DFT results

[r2SCAN+rVV10] cubic TiRu(110)/hexagonal MoTe2(0001) interface (remark: this method failed a lab check: work of separation): work of separation = 1.62 J/m²
[r2SCAN+rVV10 with HSE06 band edges] W(110) on top of MgTiO3(0001) (ilmenite structure): electron barrier = 0.496 eV
[r²SCAN] platinum copper germanide Pt6Cu5Ge (Cmmm): volume = 14 Å³ per atom
[r2SCAN+rVV10] tetragonal CuMnAs(100)/hexagonal PdTe(0001) interface: work of separation = 1.60 J/m², shortest distance across = 2.48 Å, contact potential = -0.449 eV
[r2SCAN+rVV10] cubic HfW2(100)/t-HfO2(100) interface (remark: this method failed a lab check: work of separation): work of separation = 2.71 J/m²
[r2SCAN+rVV10 with HSE06 band edges] face-centered cubic Ag(111)/SiC(110) (F-43m) Schottky contact (remark: this method failed a lab check: a barrier's change between two metals on one substrate): electron barrier = 0.663 eV, hole barrier = 1.56 eV [experimental value: Ag on SiC (6H): Schottky barrier for electrons 1.45 eV (n-type, cleaved in vacuum, C-V), Schottky barrier for holes 1.15 eV (p-type, photoresponse)]
[r2SCAN+rVV10] tetragonal Pt2Si(112)/hexagonal AuSn(10-11) interface, lattice match 2: work of separation = 1.95 J/m², shortest distance across = 2.42 Å, contact potential = 0.689 eV
[r2SCAN+rVV10] trigonal SnS2(0001)/cubic Xe(111) interface: work of separation = 0.140 J/m², shortest distance across = 3.89 Å, interface dipole = 0.0665 eV
[r2SCAN+rVV10] hafnium tin carbide MAX phase: bulk modulus = 152 GPa [experimental value: bulk modulus 169 GPa (211 MAX phase, hexagonal, powder, 300 K, high-pressure energy-dispersive XRD in DAC)]
[r2SCAN+rVV10] monoclinic TiS3(001)/cubic PbTe(100) interface: work of separation = 0.385 J/m², shortest distance across = 3.65 Å, interface dipole = 0.342 eV
[r²SCAN] ScIr3B (Pm-3m): volume = 14 Å³ per atom [experimental value: volume 12.79 Å³/atom (diffraction)]
[r2SCAN+rVV10] cubic LaCd(111)/orthorhombic BiVO4(010) interface: shortest distance across = 2.28 Å, interface dipole = -2.32 eV
[r2SCAN+rVV10] cubic TaC(100)/monoclinic BiScO3(010) interface: shortest distance across = 1.99 Å
[r2SCAN+rVV10] cubic YPt3(110)/orthorhombic CaSnO3(001) interface, lattice match 2: shortest distance across = 2.21 Å, interface dipole = 0.00122 eV
[r2SCAN+rVV10 with HSE06 band edges] TiO2(110) (P42/mnm)/orthorhombic MgTe2O5(110): valence offset (film less substrate) = -1.22 eV, conduction offset (film less substrate) = -1.12 eV
[r2SCAN+rVV10] B1 MgO(100)/tetragonal InGaP2(100) [zincblende (110)] interface: work of separation = 0.424 J/m², shortest distance across = 2.31 Å, interface dipole = -1.13 eV
[r2SCAN+rVV10] Sb(0001)/ML BiOI: unrelaxed work of separation = 0.212 J/m², spacing = 3.64 Å, work function of the contact = 4.30 eV, change of vacuum level on adding the sheet = 0.197 eV
[LDA] BiTe (bismuth monotelluride) (P-3m1): density = 8.53 g/cm³, energy above competing phases = 0 meV/atom, states at Fermi level = 0.02 per eV per atom [experimental value: density 8.16 g/cm³ (tsumoite, natural mineral, directly measured)]
[r2SCAN+rVV10] tetragonal BaS3(100)/orthorhombic K2PtS2(011) interface: work of separation = 0.300 J/m², shortest distance across = 3.05 Å, interface dipole = 0.777 eV
[r²SCAN] scandium indium oxide Sc4In2O9 (P-3c1): formation energy = -3.1 eV per atom
[r2SCAN+rVV10] cubic ZnGa2O4(111)/tetragonal CsAgO(100) interface: work of separation = 1.39 J/m², shortest distance across = 1.77 Å, interface dipole = 2.24 eV
[r2SCAN+rVV10] Pm-3m HoTl(110) on I4/mmm Ba2HfS4(001) (remark: this method failed a lab check: work of separation): work of separation = 1.07 J/m²
[r2SCAN+rVV10] orthorhombic Ca2Ge(100)/orthorhombic TlAgTe(001) interface, lattice match 2: work of separation = 1.29 J/m², shortest distance across = 2.63 Å, interface dipole = -1.31 eV
[r²SCAN] Ba2HfO4 (I4/mmm): smallest cell that fits GaN(0001) within 2% = 132 Å², strain at the best simple match to GaN(0001) = 13.5 %
[r2SCAN+rVV10 with HSE06 band edges] R-3m GaGeTe(0001) on Cccm SrGa2Te4(010): valence offset (film less substrate) = -0.273 eV, conduction offset (film less substrate) = -0.316 eV
[r2SCAN+rVV10] cubic TaN(100)/fcc Cu(111) interface, lattice match 2: work of separation = 2.27 J/m², shortest distance across = 2.18 Å, contact potential = -1.83 eV
[r2SCAN+rVV10] hexagonal Nd(0001)/cubic AlAs(110) interface: shortest distance across = 2.91 Å, interface dipole = -1.20 eV
[r2SCAN+rVV10] cubic BaS(100)/ferroelectric orthorhombic HfO2(100) interface: work of separation = 0.883 J/m², shortest distance across = 2.42 Å, interface dipole = -1.88 eV
[r2SCAN+rVV10 with HSE06 band edges] rhombohedral Sr3P2O8(01-12)/cubic ScNiBi(110): valence offset (film less substrate) = -4.61 eV, conduction offset (film less substrate) = 2.72 eV
[r2SCAN+rVV10] hexagonal Tb(10-10)/triclinic HfZrO4(001) [baddeleyite (001)] interface, lattice match 2: shortest distance across = 2.24 Å, interface dipole = -0.286 eV
[r2SCAN+rVV10] hexagonal Zr(0001)/hexagonal MoS2(0001) interface: shortest distance across = 2.56 Å, interface dipole = -0.553 eV
[a dielectric-dependent hybrid + spin-orbit coupling] BaTi0.5Zr0.5O3/BaZrO3 heterostructure on BaZrO3(001): hole barrier from the first layer into the second = 0.392 eV, calculated first layer's gap = 3.89 eV, calculated second layer's gap = 5.16 eV